Crystal  Space group  Case  Method  Remark  Result  measured
Zr<sub>2</sub>TaSiC<sub>4</sub>  P3m1, #156  +3% biaxial strain in the (11-20) plane  PBEsol  without LO-TO splitting  highest phonon wavenumber at q = 0 (without LO–TO splitting) 713 cm-1  -
Hf2NbBi  P4/mmm  -  HSE06  -  second-order elastic constant C<sub>13</sub> 75.66 GPa; second-order elastic constant C<sub>33</sub> 223.5 GPa; second-order elastic constant C<sub>44</sub> 64.69 GPa; Poisson's ratio (Voigt–Reuss–Hill average) 0.275; aggregate compressional wave velocity V<sub>P</sub> 4.101 km s⁻¹; S-wave velocity of the polycrystalline material 2.286 km s⁻¹  -
B2 FeSi  -  -  r²SCAN  -  near-Fermi-level density of states (DOS, window half-width ≈ 0.4 eV) 0.471 states/eV per atom  -
Zn<sub>2</sub>InGa<sub>3</sub>O<sub>8</sub>  R-3m, #166  -  r²SCAN  without LO-TO splitting  highest phonon wavenumber at q = 0 (without LO–TO splitting) 675 cm-1  -
HOF  P2<sub>1</sub>2<sub>1</sub>2<sub>1</sub>, #19  at 3 GPa  r2SCAN+D3(BJ)  -  theoretical E<sub>g</sub> 4.3 eV  -
YScGe  P4/nmm  -  PET-OMat-S (machine-learned potential)  -  bulk modulus 68 GPa  -
scheelite-type SrMoO4  I41/a  -  r²SCAN  -  bulk modulus 73 GPa  bulk modulus = 73 GPa (from elastic constants compiled in Landolt-Börnstein)
NaHClF  Pmn2<sub>1</sub>, #31  -  AM05  -  volume per atom 17 Å3/atom  -
Pd6Ge2Si  P-62m  -  optPBE-vdW  -  volume per atom 15 Å3/atom  -
TiCu<sub>2</sub>Ga  Fm-3m, #225  -  SCAN  -  volume per atom 13 Å3/atom  -
TeS2  C2  +4.5% shear strain between [001] and [010]  optB88-vdW  -  theoretical lowest direct band-gap energy E<sub>dir</sub> 1.842 eV  -
Lu<sub>2</sub>BiPO<sub>8</sub>  C2, #5  -  PBEsol  doubtful  hole effective mass (harmonic mean over directions) 3.990 m0  -
CsN3  R-3m  -  G0W0+BSE  -  binding energy of the first direct exciton 3.508 eV; lowest bright exciton energy 5.692 eV; refractive index at 589 nm including excitonic effects 1.555  -
MgScHf  P3m1, #156  -  PBEsol  -  ρ(300 K) 89 μΩ·cm  -
BiAsO4  I41/a  -1.5% biaxial strain in the (110) plane  PBEsol  -  low-frequency dielectric constant 28  -
NaScBi<sub>2</sub>O<sub>6</sub>  R3, #146  +3% biaxial strain in the (0001) plane, other dimensions held  PBEsol  -  theoretical lowest direct band-gap energy E<sub>dir</sub> 0.577 eV  -
PbZn<sub>3</sub>TeSe<sub>2</sub>S  Pm, #6  -  r2SCAN50  -  mixing energy relative to PbZn<sub>3</sub>TeSe<sub>3</sub> and PbZn<sub>3</sub>TeS<sub>3</sub> in the Pm structure -10.71 meV per atom  -
Zr<sub>4</sub>RuAlC<sub>2</sub>  P-6m2, #187  -  r²SCAN  -  formation energy -0.7 eV/atom  -
LaY<sub>2</sub>HfO  P4/mmm, #123  -  LDA  -  volume per atom 22 Å3/atom  -
V<sub>2</sub>Se<sub>5</sub>  C2/c, #15  -  HSE12s  doubtful  volume per atom 22 Å3/atom  -
Heusler Co<sub>2</sub>MnSb  -  -  PBEsol+DMFT  -  long-time d-shell moment in the paramagnet (maximum over sites) 3.599 μB; largest instantaneous d-electron local moment 3.734 μB  -
Ga2SiSe  I-42d  -1% biaxial strain in the (100) plane  r²SCAN  -  volume per atom 23 Å3/atom  -
RbC2N2Br  C2/m  -2.25% biaxial strain in the (001) plane, other dimensions held  DSH  -  theoretical E<sub>g</sub> 9.4 eV  -
TaNbCo4B4  Cmmm  -  HSE06  -  volume per atom 9 Å3/atom  -
NiB<sub>2</sub>  Pmmn, #59  -  RPA@r2SCAN  doubtful: it includes the strain energy of another functional's geometry  formation energy 0.1 eV/atom  -
MgCd<sub>3</sub>S<sub>3</sub>Se  P3m1, #156  -  SCAN  -  volume per atom 25 Å3/atom  -
Ru2Cu2Co  Immm  on the lattice of Ru2Rh2Co  r²SCAN  -  average nearest-neighbour interatomic distance 2.603 Å; mean bond length between the Cu site and its 12 nearest neighbours 2.651 Å  -
KNaBaSn  F-43m, #216  -  PET-OMat-S (machine-learned potential)  -  formation energy -0.3 eV/atom  -
YGaO3  R32  -  r²SCAN  -  volume per atom 12 Å3/atom  -
LiO  C2/m, #12  -  r²SCAN  -  volume per atom 9 Å3/atom  LiO (P63/mmc): volume = 8.37 Å³/atom (diffraction)
Ta<sub>4</sub>Nb<sub>3</sub>  P6/mmm, #191  -2.4% biaxial strain in the (0001) plane  SCAN  -  near-Fermi-level density of states (DOS, window half-width ≈ 0.2 eV) 0.805 states/eV per atom  -
Sr<sub>2</sub>PdAg  P4/mmm, #123  -  PBEsol+SOC  -  near-Fermi-level density of states (DOS, window half-width ≈ 0.2 eV) 0.493 states/eV per atom; Fermi-surface average of v<sub>F</sub> 5.658 10⁵ m/s  -